formula  space group  system  method  remark  result  lab value
Ni₃Co₂Rh₂Ir  No. 69  -  DFT (r2SCAN)  -  net magnetic moment 1.1 μB/atom  -
Pu2Pt2Ge  P4/mbm  -  PET-OMat-S (machine-learned potential)  not the ground state  volume 21 Å³/atom  -
ZnAg₄Hf  No. 216  cell parameters taken from HfLi₄Zn  DFT (r2SCAN)  -  mean distance to the nearest neighbour 2.713 Å; mean distance from the Ag site to its 6 nearest neighbours 2.568 Å  -
TaZrScO₆  No. 102  -  MACE-MPA-0 (machine-learned potential)  -  shear modulus (Hill average) 89.67 GPa; Young's modulus (Hill average) 232.8 GPa; elastic constant C11 244.0 GPa; elastic constant C12 168.3 GPa; elastic constant C13 129.6 GPa; elastic constant C33 411.3 GPa  -
Cu₅Ge  No. 155  +1.5% strain applied along the [112̄0] axis  DFT-PBEsol  -  volume 12 Å³/atom  -
InSeS  C2/m  -  r2SCAN+D3(BJ)  -  hole mass (harmonic mean over directions) 0.480 m_e; shear modulus (Hill average) 25.06 GPa; Young's modulus (Hill average) 64.22 GPa; Poisson's ratio (Hill average) 0.281  -
Zn₂CuPdSr₄  No. 174  -  DFT-PBEsol  -  formation energy -0.3 eV/atom  -
SnMg₃Se₂Te₂  No. 160  -  DFT (r2SCAN)  -  lattice constant a 4.122 Å; lattice constant c 40.82 Å; density 5.015 g/cm³; mean distance to the nearest neighbour 2.869 Å; shortest distance from Te to its first shell of neighbours 2.916 Å; longest distance from Te to its first shell of neighbours 3.117 Å  -
C₄O₆  No. 14  -  HSE06+D3(BJ)  -  calculated smallest direct gap 4.937 eV  -
COS  R3m  at 3 GPa  G0W0+BSE  -  binding energy of the lowest direct exciton 2.900 eV; energy of the lowest bright exciton 7.072 eV; refractive index at 589 nm with excitons 1.775  COS (R3m): refractive index 1.574 (film, at 670 nm, 50 K, two-angle laser interferometry)
GaBSb₂  No. 39  -  vdW-DF-cx  -  density of states within about 0.2 eV of the Fermi level 0.312 states/eV per atom  -
Pt₃Co  No. 221  -0.5% strain applied along the [001] axis  MEAM (force field)  -  volume 14 Å³/atom  unstrained Pt3Co (Pm-3m): volume 14.06 Å³/atom (diffraction)
MgCr₄Mo  No. 216  -  PET-OMat-S (machine-learned potential)  -  bulk modulus 188 GPa  -
Pb₆S₅Se  No. 12  -  hybrid DFT (HSE06)  -  formation energy -0.6 eV/atom  -
ZnCd₄SeTe₄  No. 119  -  DFT-PBEsol  -  mean electron effective mass 0.06 m_e  -
GaSnCl₅  No. 71  -  DFT-PBEsol  -  formation energy -1.0 eV/atom  -
TaBiCa₂O₆  No. 225  -  MACE-MPA-0 (machine-learned potential)  without LO-TO splitting  highest zone-center phonon frequency 820 cm-1  -
β-bismuth trioxide  -  +1% equibiaxial strain in (001), other strain components zero  hybrid DFT (HSE06)  -  calculated smallest direct gap 2.683 eV  unstrained Bi2O3 (β, tetragonal, P-421c): band gap 2.58 eV
PdK₂H₆  No. 225  -  DFT-PBEsol  -  lowest optical phonon at the zone centre (negative if imaginary) 114.7 cm⁻¹; mean electronic relative permittivity 2.947; long-wavelength refractive index (mean over directions) 1.717; birefringence (extraordinary less ordinary index) 0.000  -
Hf2GaC  R3m  -  hybrid DFT (HSE06)  without LO-TO splitting  highest zone-center phonon frequency 619 cm-1  -
PbBa₄SeI₂  No. 10  biaxially strained by -4.5% in the (001) plane  TASK  -  median energy of the optical transitions 3.710 eV  -
ordered Ge₁.₅Si₁.₅C  No. 6  biaxially strained by +1.5% in the (001) plane  hybrid DFT (HSE06)  -  density of states within about 0.2 eV of the Fermi level 0.067 states/eV per atom  -
La₃MgO  No. 221  pressure: 0.5 GPa  DFT (r2SCAN)  -  volume 27 Å³/atom  -
CdNa₂Br₄  No. 65  -2.25% strain applied along the [001] axis  mTASK  doubtful  hole mass (harmonic mean over directions) 1.699 m_e  -
BiUTe  No. 129  biaxially strained by +1% in the (001) plane  DFT-PBEsol  -  net magnetic moment 0.9 μB/atom  unstrained BiUTe (P4/nmm): saturation moment per atom 0.7333 μB (single crystal, along c, 2 K, VSM magnetisation against field)
FeSc₄SeS₂  No. 10  -  SevenNet-l3i5 (machine-learned potential)  -  shear modulus (Hill average) 36.53 GPa; Young's modulus (Hill average) 94.93 GPa; Poisson's ratio (Hill average) 0.299; longitudinal speed of sound in a polycrystal 5.525 km/s; transverse speed of sound in a polycrystal 2.956 km/s; elastic Debye temperature 369.6 K  -
ordered Zn₀.₂₅Cd₀.₇₅S  No. 6  -  mBJ  -  median energy of the optical transitions 7.440 eV  -
hexagonal ZrO  P-62m  at 5 GPa  CHGNet 0.3.0 (machine-learned potential)  -  volume 13 Å³/atom  ZrO (Fm-3m) at ambient pressure: volume 12.33 Å³/atom (diffraction)
Pt₃SnS₄Se₄  No. 156  pressure: 1 GPa  HSE06+D3(BJ)  -  calculated band gap 0.2 eV  -
Al₂Pt₂LaMg  No. 164  -  DFT (LDA)  -  density of states within about 0.2 eV of the Fermi level 0.588 states/eV per atom  -
ZrCu₂Tl₂Se₄  No. 12  biaxially strained by -0.5% in the (001) plane  PET-MAD-S 1.6 (machine-learned potential)  -  volume 23 Å³/atom  -
YSeF  C2/m  -  SevenNet-0+D3(BJ) (machine-learned potential)  -  volume 21 Å³/atom  YSeF (Pnma): volume 21.28 Å³/atom (diffraction)